First-principles data

## InHF<sub>2</sub> [#123]
GGA-PBEsol results
energy of formation: -1.57 eV/atom

## Sc<sub>3</sub>In<sub>2</sub>N<sub>5</sub> [#12]
GGA-PBE results
mean electron mass: 0.52 m_e

## B3 HfN
r²SCAN results
density of states within about 0.2 eV of the Fermi level: 0.297 states/eV per atom
mean Fermi velocity: 7.850 10⁵ m/s

## Mn<sub>3</sub>AuZn<sub>2</sub> [#65], +0.8% uniaxial strain along [001]
WC results
net moment: 1.61 μB/atom

## SnSi<sub>4</sub>C<sub>5</sub> [#156]
GFN1-xTB (tight binding) results
volume: 11.7 Å³/atom

## B1 ZnO, -0.5% biaxial strain in the (001) plane
rigid-ion Morse (force field) results
volume: 9.0 Å³/atom
experimental value: unstrained ZnO (P63mc): volume = 11.90 Å³/atom (298 K, diffraction)

## LaLuO<sub>3</sub> [#156]
GGA-PBEsol results
hole mass (harmonic mean over directions): 1.148 m_e
shear modulus (Hill average): 32.21 GPa
Young's modulus (Hill average): 89.54 GPa
elastic constant C11: 224.8 GPa
elastic constant C12: 153.2 GPa

## Mo<sub>2</sub>Co [#225]
DFT-LDA results
volume: 14.9 Å³/atom

## MnPtNi<sub>2</sub> [#12]
optB86b-vdW results
density of states within about 0.2 eV of the Fermi level: 1.186 states/eV per atom
mean Fermi velocity: 2.461 10⁵ m/s
spin polarisation near the Fermi level: -45.75 %
largest spin moment on one atom: 3.362 μB

## Er3V2C6 [P63/m]
GGA-PBE results
lattice constant a: 8.303 Å
lattice constant c: 4.892 Å

## Mo2Se3Te [P3m1], -0.75% uniaxial strain along [0001]
DFT-LDA results
volume: 20.5 Å³/atom

## TiWZn<sub>6</sub> [#123]
DFT-LDA results
lattice constant a: 3.762 Å
lattice constant c: 7.598 Å
density: 9.635 g/cm³
mean distance to the nearest neighbour: 2.660 Å